Re₃S₃SeTe₂ (space group Cm, monoclinic) / r²SCAN+D3(BJ) / formation enthalpy: -0.25 eV/atom
TiSnS2Se2 (space group P-3m1) / rVV10 / formation enthalpy: -0.79 eV/atom
Mg₃Zn₂HgS₆ (magnesium zinc mercury sulfide) (space group P3m1, trigonal) / optB86b-vdW (remark: doubtful: it includes the strain energy of another functional's geometry) / formation enthalpy: -1.10 eV/atom
AgSb₂F₁₂ (space group P1̄, triclinic) / r²SCAN+D3(BJ) / formation enthalpy: -2.21 eV/atom
CuAsS (space group Pmn21) / hybrid DFT (HSE06) (remark: doubtful: it includes the strain energy of another functional's geometry) / formation enthalpy: -0.04 eV/atom [experiment: CuAsS (Pnma): formation enthalpy -64.11 kJ/mol (298 K, EMF with Cu+ solid electrolyte)]
ordered Cs₀.₅Rb₀.₅Br (space group P4/mmm, tetragonal) / DFT-PBEsol / formation enthalpy: -1.86 eV/atom
W₃HfS₆Te₂ (space group P3m1, trigonal) / rVV10 / formation enthalpy: -0.74 eV/atom
Mg₂CdO₃ (magnesium cadmium oxide) (space group C2/c, monoclinic) / optB86b-vdW (remark: doubtful: it includes the strain energy of another functional's geometry) / formation enthalpy: -2.31 eV/atom
Au₇Pt intermetallic (space group Fm3̄m, cubic) / BEEF-vdW / formation enthalpy: 0.00 eV/atom
LiK₂OCl (space group P4/mmm, tetragonal) / MS0 / formation enthalpy: -1.71 eV/atom
RuPdAs (ruthenium palladium arsenide) (space group P4/nmm, tetragonal) / hybrid DFT (HSE06) / formation enthalpy: -0.36 eV/atom
BaSrSn (space group P4/nmm) / hybrid DFT (HSE06) (remark: doubtful: it includes the strain energy of another functional's geometry) / formation enthalpy: -0.68 eV/atom